Simulation summary

BiInSe₂ (R-3m)
functional: r2SCAN meta-GGA
volume: 29 Å³ per atom

YNi₂Ge₂ (I4/mmm)
functional: DFT (PBEsol)
volume: 16 Å³ per atom

NiGe (C2/m)
functional: r2SCAN meta-GGA
volume: 14 Å³ per atom
expt.: NiGe (Pnma): volume 13.40 Å³/atom (diffraction)

H₃GaNF₃ (Aem2)
functional: DFT (PBEsol)
volume: 9 Å³ per atom
expt.: volume 9.14 Å³/atom (diffraction)

Rh₄Pt₃ (Imm2)
functional: PET-OMat-S (machine-learned potential)
volume: 15 Å³ per atom

Cs₂HAuBr₆ (I4/mmm)
functional: PET-OMat-S (machine-learned potential)
volume: 36 Å³ per atom

MgScNO (Pbcm)
functional: DFT (PBEsol)
volume: 12 Å³ per atom

NaHTe (P4/nmm)
functional: SevenNet-l3i5+D3(BJ) (machine-learned potential)
volume: 23 Å³ per atom

Ba₂Zr₂O₅ (P4/mmm)
functional: r2SCAN meta-GGA
volume: 16 Å³ per atom

Ba₂AuO₂Br (R-3m)
functional: SevenNet-0 (machine-learned potential)
volume: 28 Å³ per atom

LaPd₆Bi (P4/mmm)
functional: MACE-MPA-0 (machine-learned potential)
volume: 18 Å³ per atom

Pt (R-3m)
functional: r2SCAN meta-GGA
volume: 15 Å³ per atom
expt.: Pt (Fm-3m): volume 15.08 Å³/atom (diffraction)

CaLa3Pt2Si2 (P1)
functional: DFT (PBEsol)
volume: 25 Å³ per atom

W₃S₂Se₂Te₂ (P3m1), -3% equibiaxial strain in (0001)
functional: MACE-MPA-0+D3(BJ) (machine-learned potential)
volume: 20 Å³ per atom

C₂H₈Cl₂N₄O₂Zn (P-1)
functional: r²SCAN+D3(BJ)
volume: 11 Å³ per atom

TaCoGe₂ (P4/nmm)
functional: DFT (PBEsol)
volume: 14 Å³ per atom

HfIr (P4/mmm)
functional: DFT-LDA
volume: 17 Å³ per atom

Zr₂W₃TiC₆ (P4mm)
functional: SG4
volume: 11 Å³ per atom

Au₄Ga₃Bi₃ (P3m1), +0.5% equibiaxial strain in (0001)
functional: MACE-MPA-0 (machine-learned potential)
volume: 24 Å³ per atom

SOCl₂ (P2₁/c), under 1 GPa
functional: r²SCAN+D3(BJ)
volume: 21 Å³ per atom

TaWMo2Co12 (P-6m2)
functional: r2SCAN meta-GGA
volume: 11 Å³ per atom

LuScCu2O2Se2 (P4mm), at 5 GPa
functional: HSE06 hybrid DFT
volume: 15 Å³ per atom

K5H4Cl (R-3m)
functional: vdW-DF3-opt2
volume: 24 Å³ per atom

C4H6N4O3S2 (P-1)
functional: HSE06+D3(BJ)
volume: 11 Å³ per atom
expt.: volume 10.81 Å³/atom (100 K, diffraction)